DFT results

formula & space group & system & functional & remark & maximum zone-center phonon frequency (no LO-TO splitting) [cm^-1] & lab value \\
\hline
LaScCu2O2Te2 & P4mm, No. 99 & - & HSE & without LO-TO splitting & 456 & - \\
hexagonal silver fluoride AgF$_3$ & P6$_3$22 & keeping the CuF$_3$ lattice & WC & without LO-TO splitting & 604 & - \\
VGeAs & I4mm & - & r²SCAN & without LO-TO splitting & 246 & - \\
Ba2Mg3In & R-3m & on the lattice of Ba2Mg3Al & r²SCAN & without LO-TO splitting & 227 & - \\
Zr3Sc3Ru2Au4 & I4/mmm & - & MACE-MPA-0 (machine-learned potential) & without LO-TO splitting & 222 & - \\
orthorhombic ordered Sn$_{0.125}$Ge$_{0.25}$Si$_{0.625}$ & Pmm2 & biaxial ε$_∥$ = -2.4%, (100) plane & PET-OMat-S (machine-learned potential) & without LO-TO splitting & 480 & - \\
tetragonal RbNa$_2$BN$_2$ & I4/mmm & - & DFT-LDA & without LO-TO splitting & 1702 & - \\
SmAs2O4Br & P4/mmm & - & GGA-PBEsol & without LO-TO splitting & 513 & - \\
monoclinic scandium aluminum nitride Sc$_2$AlN$_3$ & C2/m & - & GGA-PBEsol & without LO-TO splitting & 737 & - \\
Mn2CoSn3 & Cmmm & - & HSEsol & without LO-TO splitting & 268 & - \\
tetragonal Hf$_5$Hg intermetallic & P4/mmm & - & GGA-PBEsol & without LO-TO splitting & 140 & - \\
monoclinic CsLiSnBr$_4$Cl$_2$ & C2 & - & HSE & without LO-TO splitting & 291 & - \\
tetragonal thallium sodium copper oxide TlNa$_2$CuO$_2$ & I4mm & - & GGA-PBEsol & without LO-TO splitting & 621 & - \\
antifluorite Li$_2$O & - & biaxial ε$_∥$ = +0.8%, (110) plane & r²SCAN & without LO-TO splitting & 543 & unstrained Li2O (antifluorite, Fm-3m): highest zone-centre phonon 520 cm⁻¹ (powder, Raman spectroscopy) \\
SnHfO4 & Pmmm & - & GGA-PBEsol & without LO-TO splitting & 780 & - \\
half-Heusler ZrPtSn & - & ε_[001] = +1.5%, uniaxial & GGA-PBEsol & without LO-TO splitting & 194 & - \\